{"formula": "Co3MgO4", "sg": "Pm, No. 6", "xc": "rigid-ion Morse (force field)", "lowest optical phonon frequency at Γ (imaginary shown as negative) [cm^-1]": 94.30}
{"formula": "alpha-TiO", "sg": "C2/m, No. 12", "xc": "DFT (LDA)", "ΔEf [eV per atom]": -2.97, "experiment": "formation enthalpy = -542.6 kJ/mol (298 K, Kubaschewski thermochemical tables)"}
{"formula": "CdCl2", "sg": "R-3m, No. 166", "case": "-1% isotropic strain within the (0001) plane", "xc": "DFT (LDA)", "volume per atom [Å3/atom]": 23.2, "experiment": "unstrained CdCl2 (R-3m): volume = 24.94 Å³/atom (diffraction)"}
{"formula": "SnPb6Se7", "sg": "I4/mmm, No. 139", "case": "[001] axis strained uniaxially by +1%", "xc": "DFT (PBE)", "total energy per atom referenced to zero strain [meV/atom]": 1.003, "σ (uniaxial, tension positive) [GPa]": 1.061}
{"formula": "Cr4ZrN5", "sg": "I4/mmm, No. 139", "xc": "DFT (PBE)", "DOS within ~0.2 eV of EF [states/eV per atom]": 0.662, "spin polarization near EF [%]": 60.27, "maximum spin magnetic moment on a single atom [μB]": 2.772}
{"formula": "YGa2AlN4", "sg": "P-42m", "xc": "HSE06@PBE", "computed min. direct gap [eV]": 3.403}
{"formula": "Heusler AlRu2Nb", "xc": "DFT (PBEsol)", "Hill-averaged Poisson ratio": 0.284, "polycrystalline longitudinal sound velocity [km/s]": 6.702, "polycrystalline shear wave velocity [km/s]": 3.678, "Debye temperature derived from elastic moduli [K]": 502.4}
{"formula": "Zn2Mg3S5", "sg": "I4/mmm, No. 139", "xc": "DFT (r2SCAN)", "computed bandgap [eV]": 1.08}